| Formula | Symmetry | experiment | Method | Remark | Result |
|---|---|---|---|---|---|
| CaAgSb | Pnma | - | r2SCAN meta-GGA | - | high-frequency relative permittivity 13.83; lowest optical phonon frequency ω_opt(Γ) 38 cm-1; frequency of the highest optical mode at the Γ point (LO–TO splitting included) 211 cm-1 |
| InTlK2Te4 | I-42m | - | derived from perturbation theory for the dielectric response (r2SCAN) | - | greatest of the three principal refractive indices 3.25; average Born effective charge of Tl 3.16 e |
| Sn6RhLu2 | Cmmm | - | r2SCAN meta-GGA | - | mass density 8.99 g/cm^3; energy relative to the most stable decomposition products 33 meV/atom; cohesive energy 4.21 eV/atom; N(EF) 0.40 per eV per atom |
| PbAg2I4 | I422 | - | r2SCAN meta-GGA | - | mass density 6.32 g/cm^3; energy relative to the most stable decomposition products 92 meV/atom; cohesive energy 2.36 eV/atom |
| Mg4LiSb3 | P-31m | - | r2SCAN+rVV10 | - | calculated energy band gap 0.41 eV |
| β-CsCl | - | - | r2SCAN+rVV10 | - | orientation-averaged dn/dp 26.19 10⁻³ per GPa; maximum M2 (longitudinal acoustic mode) 22.22 10⁻¹⁵ s³/kg; highest value of the Brillouin figure n⁷p²/(ρv) 222.3 10⁻⁹ m² s/kg |
| Al2BaSi2 | I4/mmm | Al2BaSi2 (Pnma): volume 23.12 Å³/atom (10 K, diffraction) | DFT (PBEsol) | - | volume per atom 21.3 Å3/atom |
| CuGaCl4 | P-42c | - | r2SCAN meta-GGA | - | main component Vzz of the chlorine EFG tensor 16.68 10²¹ V/m²; ηQ(Cl) 0.62; ³⁵Cl nuclear quadrupole resonance frequency 17.50 MHz; ³⁵Cl NQCC 32.95 MHz |
| Cu3Dy2CsS5 | Cmc21 | - | r2SCAN meta-GGA | - | mass density 5.71 g/cm^3 |
| GaCuSi2As4 | I-42m | - | HSE06 hybrid DFT | - | magnetic moment per atom 0.00 μB/atom |
| NbAgCl6 | P312 | - | r2SCAN+rVV10 | - | mass density 3.58 g/cm^3; energy relative to the most stable decomposition products 2 meV/atom; cohesive energy 3.58 eV/atom |
| Mo3KS3 | P63/m | - | r2SCAN+rVV10 | - | smallest principal plasma frequency ħω_p 0.04 eV; solar absorptance αs (flat surface) 64 %; negative of the ratio of the real to the imaginary part of the permittivity at 633 nm 0.00; reflectance R at λ = 633 nm 34 %; visible light transmittance of a film 10 nm thick 45 %; reflectance difference between polarizations at 633 nm 8 points |
| InTcHf2 | P4/mmm | - | phonons alone in r2SCAN, at 300 K | - | electronic mean free path ℓ at T = 300 K 13.7 nm |
| HgPb4Te5 | R-3m | - | r2SCAN+rVV10 | - | volume per atom 32.8 Å3/atom |
| WNa4O5 | I4 | - | r2SCAN meta-GGA | - | compression modulus 50 GPa |
| LiSbTe2 | R-3m | - | HSE06+D3 | without LO-TO splitting | highest phonon wavenumber at q = 0 (without LO–TO splitting) 246 cm-1 |
| LiAgO | Cmme | - | r2SCAN meta-GGA | - | electron density-of-states effective mass 1.606 m_e; electron effective mass in the lightest direction 0.782 m_e; m*e along the heaviest axis 2.032 m_e; energy of the next band above the CBM at the same k-point, relative to the CBM 1.77 eV; m*_DOS,h 0.92 m_e; effective hole mass mh* along the direction of smallest mass 0.457 m_e |
| CaNi2Zn3 | P6/mmm | - | DFT (PBEsol) | - | square-wire resistivity ρ (w = 8 nm, T = 300 K) 12.9 μΩ cm |
| SrTiN2 | P4/nmm | - | r2SCAN meta-GGA | - | high-frequency relative permittivity 7.25; lowest optical phonon frequency ω_opt(Γ) 113 cm-1; frequency of the highest optical mode at the Γ point (LO–TO splitting included) 848 cm-1 |
| RbBaP | F-43m | - | r2SCAN+rVV10 | - | volume per atom 38.6 Å3/atom |
| MnNiO2 | R-3m | - | derived from harmonic phonons (r2SCAN+U, with PBE+U's Born charges) | - | harmonic CV per unit volume at 298 K from r2SCAN with a Hubbard U correction 3.45 MJ/(m³·K) |
| In2Hg2Ni | Pn-3m | - | r2SCAN meta-GGA | - | magnetic moment per atom 0.00 μB/atom |
| IrCuSnSb | P3m1 | - | r2SCAN meta-GGA | - | magnetic moment per atom 0.00 μB/atom |
| NbTl3O4 | Imm2 | - | HSE06 hybrid DFT | - | calculated smallest valence-to-conduction band separation at the same k-point 3.95 eV; mass density 7.08 g/cm^3; energy relative to the most stable decomposition products -28 meV/atom |